Measurements on NiGe (Pnma) find a = 5.381, b = 3.428, c = 5.811 Å (diffraction, on the paper's own axes). PBE predicts that orthorhombic NiGe (space group Pnma) has a unit-cell parameter a of 5.393 Å, a b of 3.486 Å, a unit cell dimension c of 5.842 Å, a volumetric mass density of 7.944 g/cc, an average nearest-neighbor distance ⟨d_NN⟩ of 2.353 Å and a minimum atomic pair distance r_min of 2.353 Å. revPBE gives Ta2VNb3C6 (space group C2/m) a near-Fermi-level density of states (DOS, window half-width ≈ 0.4 eV) of 0.377 states/eV per atom. HSE06 gives an isolated sheet of CdSiCl6 (space group R3) (2-layer) (remark: doubtful) an electron affinity (EA) of 3.40 eV. SevenNet-l3i5 (machine-learned potential) predicts that the (110) facet of cubic gallium nitride (6.4 Å thick) has a γ_surf of 1.64 J m-2. PBE predicts that HfZr2Ni3Al3 (space group Amm2) has a unit-cell parameter a of 3.511 Å, a b of 11.88 Å, a unit cell dimension c of 6.891 Å, a volumetric mass density of 7.143 g/cc, an average nearest-neighbor distance ⟨d_NN⟩ of 2.579 Å and a minimum atomic pair distance r_min of 2.448 Å. PBE+D3(BJ) gives an isolated sheet of 1T-platinum diselenide (5-layer) a vacuum work function of 4.69 eV. LDA (VWN) gives Ce2TeI2 (space group R-3m) a net spin moment of 0.45 μ_B/atom. BLYP predicts that a neutral vacancy on the carbon sublattice (VC) in Si3C (space group P-4m2) (simulation box of 32 atoms) has a near-Fermi-level density of states (DOS, window half-width ≈ 0.4 eV) of 0.188 states/eV per atom.